Calculated properties

LDA run on B8 AlAs finished: cell volume per atom = 17.7 A^3/atom; vs experiment: AlAs (F-43m): volume 22.67 Å³/atom (diffraction)
CHGNet 0.3.0 (machine-learned potential) run on WPb2 (space group P6422) finished: cell volume per atom = 23.7 A^3/atom
PBE+D3(BJ) run on ordered W0.5Mo0.5Te2 (space group #6), -2% biaxial strain in the (001) plane finished: cell volume per atom = 24.3 A^3/atom
PBE+D3(BJ) run on Bi2Se3 (space group Pnma), -2% biaxial strain in the (100) plane finished: cell volume per atom = 26.9 A^3/atom; vs experiment: unstrained Bi2Se3 (Pnma): volume 28.11 Å³/atom (diffraction)
rVV10 run on TaSTe (space group #187) finished: cell volume per atom = 23.5 A^3/atom
PET-OMat-S (machine-learned potential) run on Be12Pt (space group #139) finished: cell volume per atom = 8.4 A^3/atom
PET-OMat-S (machine-learned potential) run on Ni2GeSi (space group Pmc21) finished: cell volume per atom = 12.9 A^3/atom
PBE run on SrPtZnGa (space group #160) finished: cell volume per atom = 23.2 A^3/atom
PBE run on cubic perovskite KNiF3 (space group #221) finished: cell volume per atom = 13.4 A^3/atom
PBEsol run on Ag2SiTe3 (space group Cc) finished: cell volume per atom = 29.3 A^3/atom
PBEsol run on Ga4Al2SbPAs4 (space group C2), -2% biaxial strain in the (001) plane finished: cell volume per atom = 22.7 A^3/atom
MACE-MPA-0 (machine-learned potential) run on IrRh (space group #164) finished: cell volume per atom = 14.3 A^3/atom
PBE run on HfRuPtSi2 (space group #119) finished: cell volume per atom = 15.6 A^3/atom
PBEsol run on ordered Ta0.5Nb0.5N (space group #187), at 3 GPa finished: cell volume per atom = 10.4 A^3/atom
PBEsol run on Zr10AlPb6Sn (space group P-31m), +2.25% uniaxial strain along [11-20] finished: cell volume per atom = 22.3 A^3/atom
PW91 run on Ni2Cu (space group Fm-3m), at 20 GPa finished: cell volume per atom = 11.9 A^3/atom